{"compound": "In5GaP6", "space_group": "No. 21", "method": "DFT-r2SCAN", "volume [Å³ per atom]": 24.8}
{"compound": "Pb4SSe3", "space_group": "No. 166", "method": "DFT-HSE06", "volume [Å³ per atom]": 28.7}
{"compound": "Mg2PtAg", "space_group": "No. 65", "method": "PET-MAD-S 1.6 (machine-learned potential)", "volume [Å³ per atom]": 16.5}
{"compound": "TiSi3C4", "space_group": "No. 25", "system": "+0.5% biaxial strain in the (001) plane", "method": "DFT-PBEsol", "volume [Å³ per atom]": 11.0}
{"compound": "Hf2S", "space_group": "No. 194", "method": "rSCAN", "volume [Å³ per atom]": 19.3}
{"compound": "TaPdAl", "space_group": "No. 107", "method": "WC", "volume [Å³ per atom]": 15.3}
{"compound": "Nb2AuC", "space_group": "No. 194", "method": "DFT-r2SCAN", "volume [Å³ per atom]": 15.0}
{"compound": "wurtzite GaN", "space_group": "P63mc", "system": "-1% biaxial strain in the (10-10) plane", "method": "PET-OMat-S (machine-learned potential)", "volume [Å³ per atom]": 11.6, "measured": "unstrained GaN (P63mc): volume = 11.52 Å³/atom (diffraction)"}
{"compound": "Ge2Si3", "space_group": "No. 194", "method": "rMS-RPBEl", "volume [Å³ per atom]": 18.4}
{"compound": "Sc2AlF9", "space_group": "No. 164", "system": "-1.6% biaxial strain in the (0001) plane", "method": "DFT-r2SCAN", "volume [Å³ per atom]": 14.5}
{"compound": "TaRh2", "space_group": "No. 2", "method": "DFT-r2SCAN", "volume [Å³ per atom]": 15.0}
{"compound": "A15 V3Au", "space_group": "Pm-3n", "system": "-1.2% biaxial strain in the (001) plane", "method": "OFR2", "volume [Å³ per atom]": 13.8, "measured": "unstrained V3Au (Pm-3m): volume = 15.57 Å³/atom (diffraction)"}
{"compound": "zinc-blende GaAs", "space_group": "F-43m", "system": "+2.4% uniaxial strain along [111]", "method": "DFT-r2SCAN", "volume [Å³ per atom]": 23.1, "measured": "unstrained GaAs (F-43m): volume = 22.59 Å³/atom (diffraction)"}
{"compound": "ZrRuNiZn", "space_group": "F-43m", "method": "DFT-r2SCAN", "volume [Å³ per atom]": 14.6}
{"compound": "Ag2GaBSSe3", "space_group": "P1", "method": "r²SCAN+D3(BJ)-ATM", "volume [Å³ per atom]": 20.7}
{"compound": "Pb2SnSSe2", "space_group": "No. 164", "system": "+1% biaxial strain in the (10-10) plane", "method": "HISS", "volume [Å³ per atom]": 27.8}
{"compound": "Zr2N", "space_group": "No. 136", "method": "PET-OMat-S (machine-learned potential)", "volume [Å³ per atom]": 16.2}
{"compound": "SrCa2Ga", "space_group": "No. 123", "method": "HSE12s", "volume [Å³ per atom]": 37.2}
{"compound": "NbNi2Si3", "space_group": "No. 8", "method": "DFT-HSE06", "volume [Å³ per atom]": 13.9}
{"compound": "MoSi2-type AlAu2", "space_group": "I4/mmm", "method": "optB88-vdW", "volume [Å³ per atom]": 16.9}
{"compound": "TaAl2", "space_group": "No. 191", "method": "DFT (LDA)", "volume [Å³ per atom]": 15.5}
{"compound": "Ag2NiO2", "space_group": "R-3m", "method": "HISS", "remark": "doubtful: it relaxed to a cell whose proportions differ from the given one's by over 8%", "volume [Å³ per atom]": 11.9, "measured": "volume = 11.82 Å³/atom (diffraction)"}
{"compound": "RuNiCuAl3", "space_group": "No. 38", "method": "HSEsol", "volume [Å³ per atom]": 12.8}
{"compound": "LiTlZrF6", "space_group": "No. 149", "system": "+1.5% biaxial strain in the (0001) plane", "method": "BEEF-vdW", "volume [Å³ per atom]": 18.8}